Simulation summary

When rock salt AlN with In on 25% of the cation sites (stress-free, one quasi-random Al36In12N48 cell) is calculated with PBEsol (remark: not checked against measurements), the lattice constant a is 4.229 Å.
We ran r2SCAN on YTe2 (space group P4/nmm) (remark: without dispersion, so weakly bound layers or chains may lie too far apart) and found that its a is 4.450 Å and its cell length c is 8.892 Å. As measured, it has a = 4.291, c = 8.912 Å (Cu2Sb type).
We ran LDA on strontium-doped Hf0.5Zr0.5O2 in the polar Pca2_1 phase, Sr on 3.12% of cation sites with compensating V_O on 1.56% of O sites ((001) film at +2% biaxial strain, one quasi-random Zr16Hf15SrO63 cell) (remark: not checked against measurements) and found that its lattice constant a is 5.311 Å, its cell parameter b is 5.103 Å and its cell length c is 4.972 Å.
We ran r2SCAN on Nb2CS MAX phase (space group #194) and found that its a is 3.326 Å and its cell length c is 11.536 Å. In experiments on it, a = 3.299 Å (293 K, powder XRD).
We ran r2SCAN+rVV10 on wurtzite Al0.75Sc0.25N with Ca on 6.25% of the cation sites and compensating vacancies on 2.08% of the N sites (stress-free, one quasi-random Al33Sc12Ca3N47 cell) (remark: not checked against measurements) and found that its lattice constant a is 3.277 Å and its cell length c is 4.961 Å.
When cation-codoped polar orthorhombic Hf0.5Zr0.5O2 containing Sc (6.25% of cation sites) and W (3.12% of cation sites) (stress-free, one quasi-random Zr15Hf14Sc2WO64 cell) is calculated with PBEsol (remark: not checked against measurements), the lattice constant a is 5.238 Å, the cell parameter b is 5.024 Å and the cell length c is 5.051 Å.
When layered hexagonal Al0.83Sc0.17N alloyed with La (16.7% of the cation sublattice), flat layers imposed (stress-free, one quasi-random Al32Sc8La8N48 cell) is calculated with LDA (remark: not checked against measurements), the lattice constant a is 3.505 Å and the cell length c is 4.435 Å.
We ran PBEsol on rutile TiO2 with 1 Y for Ti and 1 V for Ti in 8 formula units (lowest arrangement found, stress-free, space group Cm, the ideal rutile cell's axes a ≤ b) (remark: not checked against measurements; functionals give different forms of the rutile cell) and found that its a is 4.716 Å, its unit-cell edge length b is 4.716 Å, its unit-cell dimension c is 3.017 Å, its formula unit volume Vfu is 33.45 Å³ and its largest cell-angle deviation Δθ_max from 90° is 4.4 degrees.
When OsZrSi (space group #62) (axes b < a < c) is calculated with r2SCAN, the a is 6.444 Å, the cell parameter along the b axis is 4.070 Å and the cell length c is 7.408 Å.
When polar orthorhombic (Pca21) ZrO2 with Al on 6.25% of the cation sites, compensating vacancies on 1.56% of the O sites and uncompensated vacancies on 1.56% of the O sites (stress-free, one quasi-random Zr30Al2O62 cell) is calculated with r2SCAN (remark: not checked against measurements), the lattice constant a is 5.265 Å, the cell parameter b is 5.048 Å and the cell length c is 5.070 Å.
We ran HSE06 on polar o-phase ZrO2 with Ce on 12.5% of cation sites, the dopants occupying neighbouring cation planes one after another, perpendicular to the Pca2_1 c axis (stress-free, Zr28Ce4O64 cell) (remark: not checked against measurements) and found that its lattice constant a is 5.304 Å, its cell parameter b is 5.110 Å and its cell length c is 5.133 Å.
When the noncentrosymmetric orthorhombic Pca2₁ polymorph of HfO2 ((011) film at -3% biaxial strain) is calculated with r2SCAN (remark: not checked against measurements), the lattice constant a is 5.089 Å, the cell parameter b is 5.040 Å and the cell length c is 5.046 Å.